Calculated properties

crystal & symmetry & system & method & remark & result & observed \\
\hline
TaNbAl & I4mm & - & SOGGA & - & enthalpy of formation -0.13 eV per atom & - \\
AgAlCd$_2$S$_4$ & I$\bar{4}$2m & - & DFT-r2SCAN & - & enthalpy of formation -0.88 eV per atom & - \\
Cu$_2$HfSc$_3$ & P4/mmm & - & SG4 & - & DOS within ~0.4 eV of E$_F$ 1.007 states/eV per atom & - \\
RhRu$_7$ & Fm$\bar{3}$m & - & DFT-HSE06 & doubtful: it includes the strain energy of another functional's geometry & enthalpy of formation 0.13 eV per atom & - \\
CdLu$_3$N & Pm$\bar{3}$m & - & HISS & - & mean atomic volume 20.7 A^3/atom & - \\
HgPbS$_3$SeSn$_2$ & Pm & - & DFT (LDA) & without LO-TO splitting & maximum zone-center phonon frequency (no LO-TO splitting) 238 1/cm & - \\
B$_4$NP$_3$ & Imm2 & - & r2SCAN+rVV10 & - & volumetric mass density 2.124 g/cm3; average nearest-neighbor distance 1.638 Å; lattice constant a 6.090 Å; length of lattice vector b 7.365 Å; c-axis length 5.235 Å; average distance from N to its 3 nearest neighbors 1.477 Å & - \\
AlAsCdS & R3m & on the lattice of CdGaAsS & DFT-r2SCAN & - & softest optical mode frequency at q = 0 (negative if unstable) 58.57 1/cm & - \\
Pb3Sn2S4Se & R3m & +1.6% biaxial strain in the (0001) plane & optB88-vdW & - & computed electronic band gap 0.00 eV & - \\
BaAlGaO4 & P1 & - & DFT-HSE06 & - & Voigt–Reuss–Hill shear modulus 39.57 GPa; Hill Young's modulus E$_H$ 102.2 GPa; maximum phonon frequency at Γ (simulation cell) 884.0 1/cm; Poisson's ratio (Hill) 0.291; longitudinal wave velocity of the polycrystalline aggregate 5.418 km s⁻¹; isotropic aggregate V$_S$ 2.940 km s⁻¹ & - \\
Ti2Al & Immm & - & mBEEF & doubtful: it includes the strain energy of another functional's geometry & enthalpy of formation -0.30 eV per atom & - \\
BaInSr & F$\bar{4}$3m & - & rSCAN & - & DOS within ~0.2 eV of E$_F$ 1.380 states/eV per atom; Fermi velocity averaged over the Fermi surface 2.062 10⁵ m/s & - \\
Hf$_2$La$_2$O$_7$ & C2/m & - & AM05 & doubtful & hole eff. mass (directional harmonic avg.) 1.727 m_e & - \\
AuCaMnSi$_2$ & I$\bar{4}$m2 & - & r2SCAN+rVV10 & - & mean atomic volume 18.1 A^3/atom & - \\
Cu$_2$Sr & Fd$\bar{3}$m & - & DFT-r2SCAN & - & enthalpy of formation 0.11 eV per atom & - \\
NbSiTi & Fmmm & - & SOGGA & - & enthalpy of formation -0.76 eV per atom & - \\
Ge$_2$Ni$_2$PdRu & P4mm & - & DFT-PBEsol & - & mean atomic volume 13.0 A^3/atom & - \\
Ni$_{10}$SiSn & C2/m & - & DFT-HSE06 & doubtful: the cell isn't fully relaxed & DOS within ~0.4 eV of E$_F$ 0.308 states/eV per atom; DOS spin polarization near E$_F$ -8.60 %; largest local magnetic moment (spin contribution) 0.776 μ_B & - \\
Nb$_2$Pt & I4/mcm & -0.8% biaxial strain in the (001) plane & DFT-PBEsol & - & softest optical mode frequency at q = 0 (negative if unstable) 90.17 1/cm & - \\
NTaV$_2$ & C2/m & - & PET-OMat-S (machine-learned potential) & - & mean atomic volume 12.5 A^3/atom & - \\
beta-Be$_3$N$_2$ & - & -1.2% biaxial strain in the (0001) plane & DFT-PBEsol & - & computed minimum vertical band gap 4.660 eV & Be3N2 (Ia-3): band gap = 3.8 eV (film, ellipsometry) \\
Bi$_2$CaZr & C2/m & - & DFT-r2SCAN & - & lattice constant a 7.471 Å; length of lattice vector b 4.314 Å; c-axis length 7.860 Å; volumetric mass density 7.592 g/cm3; average nearest-neighbor distance 3.066 Å; average distance from Zr to its 6 nearest neighbors 3.020 Å & - \\
Ga$_2$Mg$_6$N & Fm$\bar{3}$m & - & MS0 & - & enthalpy of formation -0.28 eV per atom & - \\
GaRhSr & P4/nmm & - & DFT-PBEsol & without LO-TO splitting & maximum zone-center phonon frequency (no LO-TO splitting) 234 1/cm & - \\